First-principles data

MACE-MPA-0+D3(BJ) (machine-learned potential) predicts that In<sub>2</sub>Sc<sub>2</sub>YN<sub>5</sub> in Immm (remark: without LO-TO splitting) has a highest zone-center phonon frequency of 582 cm-1.
GGA-PBEsol predicts that Ga2AlP3 in P3m1 (remark: without LO-TO splitting) has a highest zone-center phonon frequency of 439 cm-1.
PET-OMAD-S+D3(BJ) (machine-learned potential) predicts that rhombohedral Bi2Se3 in R-3m (remark: without LO-TO splitting) has a highest zone-center phonon frequency of 184 cm-1. In experiments on Bi2Se3 (R-3m), the highest zone-centre phonon is 177.7 cm⁻¹ (4 K, Raman scattering).
GGA-PBEsol gives Ga<sub>4</sub>CdMgO<sub>8</sub> in F-43m (remark: without LO-TO splitting) a highest zone-center phonon frequency of 731 cm-1.
GGA-PBE gives CdGaInO<sub>4</sub> in R3m (fixed InGaZnO<sub>4</sub> cell) (remark: without LO-TO splitting) a highest zone-center phonon frequency of 678 cm-1.
r²SCAN predicts that a nanosheet of CoCl<sub>2</sub> (cobaltous chloride) (strained +1.2% along both in-plane axes) (remark: without LO-TO splitting) has a highest zone-center phonon frequency of 258 cm-1.
r²SCAN predicts that B20 ruthenium monosilicide (remark: without LO-TO splitting) has a highest zone-center phonon frequency of 446 cm-1.
PBE+D3(BJ) predicts that PtHfS<sub>2</sub>Se<sub>2</sub> in Pm (+1.5% shear, axes [010] and [100]) (remark: without LO-TO splitting) has a highest zone-center phonon frequency of 327 cm-1.
GGA-PBE predicts that InGa2Sb3 in P3m1 (remark: without LO-TO splitting) has a highest zone-center phonon frequency of 201 cm-1.
GGA-PBE predicts that HgNa<sub>2</sub>O<sub>2</sub> in I4/mmm (+3.6% shear, axes [100] and [001]) (remark: without LO-TO splitting) has a highest zone-center phonon frequency of 595 cm-1.
MACE-MPA-0 (machine-learned potential) gives half-Heusler SnPtMn in F-43m (pressure: 3 GPa) (remark: without LO-TO splitting) a highest zone-center phonon frequency of 163 cm-1.
GGA-PBE gives zincblende aluminium nitride (-0.75% strain applied along the [111] axis) (remark: without LO-TO splitting) a highest zone-center phonon frequency of 652 cm-1. In the lab, AlN (F-43m) shows a highest zone-centre phonon of 646 cm⁻¹ (film, infrared spectroscopic ellipsometry).
MACE-MPA-0+D3(BJ) (machine-learned potential) predicts that Al2AsSb in R3m (+0.8% biaxial strain in the (10-10) plane) (remark: without LO-TO splitting) has a highest zone-center phonon frequency of 344 cm-1.
PET-MAD-S 1.6 (machine-learned potential) gives Sc<sub>2</sub>O<sub>3</sub> (scandium sesquioxide) in Ia-3 (fixed Lu<sub>2</sub>O<sub>3</sub> cell) (remark: without LO-TO splitting) a highest zone-center phonon frequency of 555 cm-1. Experimentally, unstrained Sc2O3 (Ia-3) has a highest zone-centre phonon of 669 cm⁻¹ (powder, Raman).
WC predicts that a nanosheet of GeSb<sub>2</sub>Te<sub>4</sub> (GST-124) (remark: without LO-TO splitting) has a highest zone-center phonon frequency of 178 cm-1.
Stillinger-Weber (force field) predicts that Zn3HgSeSTe2 in P3m1 (remark: without LO-TO splitting) has a highest zone-center phonon frequency of 411 cm-1.
GGA-PBEsol gives trigonal BaSi2 in P-3m1 (remark: without LO-TO splitting) a highest zone-center phonon frequency of 414 cm-1. Measurements on BaSi2 (orthorhombic, Pnma) find a highest zone-centre phonon of 486 cm⁻¹ (film, Raman microscopy).
PET-OMat-S (machine-learned potential) predicts that Al<sub>3</sub>NiPtMo in Amm2 (remark: without LO-TO splitting) has a highest zone-center phonon frequency of 377 cm-1.
GGA-PBEsol gives CuCo in P4/nmm (remark: without LO-TO splitting) a highest zone-center phonon frequency of 278 cm-1.
GGA-PBEsol predicts that WTi in Cmmm (under biaxial strain of -1% in the (001) plane) (remark: without LO-TO splitting) has a highest zone-center phonon frequency of 243 cm-1.
GGA-PBE gives Hg4Zn4S7Se in P3m1 (-1.5% uniaxial strain along [0001]) (remark: without LO-TO splitting) a highest zone-center phonon frequency of 318 cm-1.
PET-OMat-S+D3(BJ) (machine-learned potential) gives Cd<sub>2</sub>BaPAs in P4mm (remark: without LO-TO splitting) a highest zone-center phonon frequency of 279 cm-1.
GGA-PBEsol gives W2MoSi6 in C222 (+1% biaxial strain in the (100) plane) (remark: without LO-TO splitting) a highest zone-center phonon frequency of 409 cm-1.
GGA-PBE gives a nanosheet of NiCl<sub>2</sub> (nickelous chloride) (strained +2.4% along both in-plane axes) (remark: without LO-TO splitting) a highest zone-center phonon frequency of 254 cm-1.
PET-OMat-S (machine-learned potential) gives Fe3Co8Pd in P2/m (remark: without LO-TO splitting) a highest zone-center phonon frequency of 274 cm-1.
DFT-LDA predicts that Sn2BiTaO6 in I4/m (remark: without LO-TO splitting) has a highest zone-center phonon frequency of 788 cm-1.
Tersoff (force field) predicts that SiGe in Ama2 (+1.6% strain applied along the [100] axis) (remark: without LO-TO splitting) has a highest zone-center phonon frequency of 492 cm-1. In the lab, Si0.5Ge0.5 (diamond-type random alloy, Fd-3m) shows a highest zone-centre phonon of 490 cm⁻¹ (film, 300 K, Raman scattering).
r²SCAN gives LiPdGa2 in Fm-3m (+2.4% biaxial strain in the (001) plane, other dimensions held) (remark: without LO-TO splitting) a highest zone-center phonon frequency of 333 cm-1.
GGA-PBEsol gives 4H-zinc monosulfide in P6<sub>3</sub>mc (under biaxial strain of -2.25% in the (0001) plane, other dimensions fixed) (remark: without LO-TO splitting) a highest zone-center phonon frequency of 357 cm-1. In the lab, unstrained ZnS (F-43m) shows a highest zone-centre phonon of 277 cm⁻¹ (Raman scattering at room temperature).
PET-OMAD-S+D3(BJ) (machine-learned potential) gives Al<sub>4</sub>Se<sub>3</sub>S in P3m1 (under biaxial strain of -1.5% in the (0001) plane) (remark: without LO-TO splitting) a highest zone-center phonon frequency of 476 cm-1.
r²SCAN gives In<sub>2</sub>PAs in R3m (remark: without LO-TO splitting) a highest zone-center phonon frequency of 307 cm-1.
PET-OMAD-S (machine-learned potential) gives zinc-blende GaAs in F-43m (remark: without LO-TO splitting) a highest zone-center phonon frequency of 255 cm-1. Experiment gives it a highest zone-centre phonon of 269.1 cm⁻¹ (polycrystal, 295 K, micro-Raman).